First-principles data

Crystal	Symmetry	Method	Result	measured
BaAg2IrF8	P2/m	r2SCAN meta-GGA	electron density-of-states effective mass 14 m_0; effective density of states in the conduction band at room temperature 1.3e+21 cm^-3; energy separation to the next conduction band of the same spin 2.36 eV; hole eff. mass 4.1 m_0; valence band DOS mass 6.8 m_0; effective density of states for holes at room temperature 4.5e+20 cm^-3	-
CaTcO4Br	C2/m	r2SCAN shifted to the HSE06 gap	refractive index n at 51° from [100] (λ = 589 nm) 1.93; n(589 nm) at 23° from c 1.94; refractive index at 589 nm for light polarized along b 1.96	-
ZrTi3Sb4	R3	r2SCAN meta-GGA	unscreened Drude plasma frequency ħω_p 3.40 eV; energy of the lowest-lying plasmon 17.51 eV; absorptance averaged over the solar spectrum in the opaque limit 50 %; luminous transmittance of a 10 nm thick film 27 %; bandwidth of hyperbolic dispersion 0.00 eV; average interband ε₂ between 800 and 2500 nm 24	-
Tl2MoF5	C2/c	r2SCAN+U	formation energy -2.40 eV per atom	-
Ca6Co2Sn7	C2/m	r2SCAN meta-GGA	first-neighbor distance r(Co–Sn) 2.64 angstrom; minimum Sn–Sn interatomic distance 2.89 angstrom; first-neighbor distance r(Ca–Co) 3.19 angstrom; first-neighbor distance r(Ca–Sn) 3.24 angstrom	-
RhIrO4	Cmmm	r2SCAN meta-GGA	unscreened Drude plasma frequency ħω_p 2.82 eV; smallest eigenvalue of the unscreened plasma frequency tensor 2.67 eV; energy of the lowest-lying plasmon 10.49 eV; absorptance averaged over the solar spectrum in the opaque limit 64 %; luminous transmittance of a 10 nm thick film 66 %; bandwidth of hyperbolic dispersion 0.00 eV	-
BaPt3Ga5	Cmcm	r2SCAN meta-GGA	mean net atomic charge of Ba from Bader analysis 1.37 e; mean net atomic charge of Pt from Bader analysis -1.33 e; mean net atomic charge of Ga from Bader analysis 0.52 e	-
AuIr5S8	F-43m	r2SCAN meta-GGA	absorption cross section per unit volume of a small sphere in water from 400 to 700 nm 10 μm²/μm³; absorption cross section per unit volume of a small sphere in water from 700 to 1350 nm 7.6 μm²/μm³	-
CuScF5	C2/c	r2SCAN meta-GGA	average volume per atom 12.8 Å³/atom	-
Ag3Pd3IrO8	C2/m	r2SCAN meta-GGA	largest sphere-integrated spin magnetic moment 0.52 μ_B	-
Au4Si	C2221	r2SCAN meta-GGA	mean net atomic charge of Au from Bader analysis -0.24 e; mean net atomic charge of Si from Bader analysis 0.97 e	-
rhombohedral K2LiAlF6	R-3m	r2SCAN meta-GGA	mean net atomic charge of K from Bader analysis 0.90 e; mean net atomic charge of Li from Bader analysis 0.92 e; mean net atomic charge of Al from Bader analysis 2.63 e; mean net atomic charge of F from Bader analysis -0.89 e	-
Cs4RbF5	I4/m	r2SCAN shifted to the HSE06 gap	direct absorption onset at α = 1 μm⁻¹ 7.64 eV; calculated optical absorption onset relative to Eg 0.38 eV; direct absorption onset at α = 10 μm⁻¹ 8.38 eV; direct optical absorption coefficient α at λ = 589 nm 0.00 per μm; ideal solar conversion efficiency of a 0.5 micron thick PV cell without phonon-assisted absorption 0.0 %	-
ScHf4NbSi4	P4/m	r2SCAN meta-GGA	Hf quadrupolar coupling constant CQ (absolute value) 260 MHz; maximum hafnium nuclear quadrupole resonance (NQR) frequency 49.8 MHz; electric field gradient Vzz at Nb 0.34 ×10²¹ V/m²; EFG asymmetry parameter η at the Nb site 0.00; Nb quadrupolar coupling constant CQ (absolute value) 2.61 MHz; maximum niobium nuclear quadrupole resonance (NQR) frequency 0.434 MHz	-
Ba3Ag3Au2	Cmcm	r2SCAN meta-GGA	average volume per atom 31.0 Å³/atom	-
RbNaTcF6	P-31c	r2SCAN meta-GGA	calculated band gap Eg 2.89 eV	-
Hf2InB2	Cmmm	r2SCAN meta-GGA	B 2p orbital occupancy per atom 2.5; normalized first moment of the occupied B 2p projected density of states about EF -4.53 eV	-
Sr2Pd6P3	P-62m	r2SCAN meta-GGA	mean net atomic charge of Sr from Bader analysis 1.41 e; mean net atomic charge of Pd from Bader analysis -0.24 e; mean net atomic charge of P from Bader analysis -0.45 e	-
SrAgSn	Pnma	r2SCAN meta-GGA	electric field gradient Vzz at Sr 1.14 ×10²¹ V/m²; EFG asymmetry parameter η at the Sr site 0.18; Sr quadrupolar coupling constant CQ (absolute value) 8.38 MHz; maximum strontium nuclear quadrupole resonance (NQR) frequency 1.39 MHz; electric field gradient Vzz at Ag 4.36 ×10²¹ V/m²; EFG asymmetry parameter η at the Ag site 0.32	-
Sm2H4S	R-3m	r2SCAN meta-GGA	mh* (ab plane) 0.11 m_0; hole effective mass along c 1.7 m_0	-
CuTa2(P2O7)3	P21/c	r2SCAN+U	average volume per atom 13.1 Å³/atom	-
La2RuCu	Fm-3m	r2SCAN meta-GGA	wavelength of the reflectance dip 460 nm; reflectance at the dip 46 %	-
Rb2CuAuO4	Amm2	r2SCAN meta-GGA	first-neighbor distance r(Cu–O) 1.83 angstrom; first-neighbor distance r(Au–O) 2.00 angstrom; first-neighbor distance r(Rb–O) 2.78 angstrom	-
Na3AlS3	P21/c	HSE06 hybrid DFT	calculated minimum direct energy gap 4.36 eV; calculated band gap with SOC 4.23 eV	-
CsRbSnSe3	C2/m	r2SCAN+rVV10	mean net atomic charge of Cs from Bader analysis 0.81 e; mean net atomic charge of Rb from Bader analysis 0.82 e; mean net atomic charge of Sn from Bader analysis 1.26 e; mean net atomic charge of Se from Bader analysis -0.96 e	-
Cs2KLuSb2	Ibam	r2SCAN+rVV10 shifted to the HSE06 gap	calculated optical absorption onset relative to Eg 0.03 eV; direct absorption onset at α = 10 μm⁻¹ 2.49 eV; direct optical absorption coefficient α at λ = 589 nm 3.3 per μm; ideal solar conversion efficiency of a 0.5 micron thick PV cell without phonon-assisted absorption 23.1 %	-
Ca2Ir3Ga5	Ibam	r2SCAN meta-GGA	reflectance at 450 nm 43 %; reflectance at 550 nm 48 %; reflectance at 633 nm 49 %; reflectance at 650 nm 50 %	-
spinel CdRh2O4	-	r2SCAN meta-GGA	conduction-band effective mass 0.59 m_0	-
BaPuTi2O6	Pmmm	HSE06 hybrid DFT	magnitude of the largest Pu magnetic moment within atomic spheres 4.66 μ_B; magnitude of the largest Ti magnetic moment within atomic spheres 0.34 μ_B	-
Y2Rh5CuSi2	P4/mbm	r2SCAN meta-GGA	average volume per atom 15.8 Å³/atom	-
C8H5FeNO2S	P-1	r2SCAN+rVV10	average volume per atom 11.9 Å³/atom	volume 12.48 Å³/atom (100 K, diffraction)
Ti2Nb2Mo3	C2/m	r2SCAN meta-GGA	Nb quadrupolar coupling constant CQ (absolute value) 11.6 MHz; maximum niobium nuclear quadrupole resonance (NQR) frequency 1.91 MHz	-